Crystal, Symmetry, Case, Theory, Remark, Result, experimental value
In2Se2S, I41md, -, HSEsol, -, volume 33.0 Å³/atom, -
Cs5GdS4, C2/c, -, GGA-PBE, -, density 3.41 g/cm³; energy above competing phases 12 meV/atom; cohesive energy 3.29 eV/atom, -
Li2ZnSiS4, Pc, -, HSE, -, calculated band gap 4.70 eV, Li2ZnSiS4 (orthorhombic): band gap = 3.9 eV
KRu2O5(OH), Cc, -, r²SCAN, -, density 4.21 g/cm³; cohesive energy 4.51 eV/atom, -
cesium hydroselenide (CsSeH), I4/m, -, r²SCAN, -, net magnetic moment 0.00 μB/atom, -
AgScSeS, R3m, -, HSE, -, net magnetic moment 0.00 μB/atom, -
WMnP, Pnma, -, r²SCAN, -, volume 12.5 Å³/atom, -
CaP2N4, Ama2, -, r²SCAN, -, shear modulus 99 GPa; Young's modulus 244 GPa, -
CsCdP7, P321, -, r²SCAN, -, density 2.84 g/cm³; energy above competing phases 39 meV/atom; cohesive energy 3.08 eV/atom, -
B20 TcSi, -, -, r²SCAN, -, density 7.84 g/cm³; cohesive energy 5.99 eV/atom; states at Fermi level 0.68 per eV per atom, density = 7.848 g/cm³ (X-ray)
RbNaGa2Te4, C222, -, HSEsol, -, net magnetic moment 0.00 μB/atom, -
LiMgNiSn, F-43m, -, r²SCAN, -, density 5.65 g/cm³; energy above competing phases -19 meV/atom; cohesive energy 3.14 eV/atom; states at Fermi level 0.32 per eV per atom, -
LiFe2F6, C2, -, r²SCAN+U, -, density 3.96 g/cm³, -
Pb2InSbO6, R3, -, r²SCAN+rVV10, -, formation energy -1.58 eV/atom, -
Mg2CoMnO4, P2, -, r²SCAN+U, -, largest atomic moment 4.23 μB; magnetisation 0.45 T; lead of parallel spins over the best other order -48 meV per magnetic atom, -
SrCu2SiS4, I-42m, -, r²SCAN, -, volume 19.7 Å³/atom, -
lithium iron dioxide (LiFeO2), P-4m2, -, r²SCAN+U, -, largest atomic moment 3.71 μB; magnetisation 0.00 T; lead of parallel spins over the best other order -274.3 meV per magnetic atom, "LiFeO2 (tetragonal, I41/amd): ordered moment = 4.5 μB (for Fe, 77 K)"
KLaTc2O6, R-3, -, r²SCAN+rVV10, -, volume 12.3 Å³/atom, -
BaPb2Cl6, P3, -, G0W0 with spin-orbit coupling, -, calculated band gap 5.01 eV, -
Co3Ni2Cu, P-3m1, -, r²SCAN+rVV10, -, formation energy 0.02 eV/atom, -
LiLaB2O5, C2221, "gap: HSE06, wavelength: 589, thickness: 500", "r²SCAN with independent particles and HSE06's gap, where absorption reaches 1 per μm", "by direct transitions alone, 0.24 eV above the indirect gap", photon energy at which absorption reaches 1 per μm 7.12 eV, -
Lu2Bi2Hf3S12, C2/m, -, r²SCAN+rVV10, -, calculated excess of a free layer's least direct gap over its band gap 0.03 eV; depth of a free layer's highest filled level below the vacuum's 6.36 eV; step in the vacuum level across a free layer 0.00 eV; calculated excess of a free layer's band gap over the crystal's 0.49 eV; net moment of a free layer 0 μB per nm², -
FeTcF7, P-1, transition: Néel, "PBE force theorem, Monte Carlo", -, Néel temperature by the force theorem 460 K, -
NiPdPt, Pmmm, -, GGA-PBE, -, largest atomic moment 0.86 μB; magnetisation 0.40 T; size of the spin polarisation at Fermi level 60 %; lead of parallel spins over the best other order 54 meV per magnetic atom, -
Rb2PdI5, C2/m, -, r²SCAN+rVV10, -, formation energy -0.96 eV/atom, -
LaPt2H2, P6/mmm, -, r²SCAN, -, volume 14.1 Å³/atom, -
MnAu(SO4)2, P-1, -, r²SCAN+U, -, largest atomic moment 4.21 μB; magnetisation 0.29 T; lead of parallel spins over the best other order 6 meV per magnetic atom, -
VCoB8, P21/c, -, GGA-PBE, -, formation energy -0.18 eV/atom, -
MnFeIrO4, Imma, -, r²SCAN, -, volume 11.2 Å³/atom, -
Ni4Mn5F18, P42/mnm, -, r²SCAN+U, -, calculated band gap 3.64 eV, -
scheelite-type yttrium orthoarsenate, I41/a, -, r²SCAN, -, volume 11.7 Å³/atom, YAsO4 (I41/amd): volume = 12.40 Å³/atom (diffraction)
BeMnSiO4, I-4, -, r²SCAN+U, -, formation energy -2.79 eV/atom, -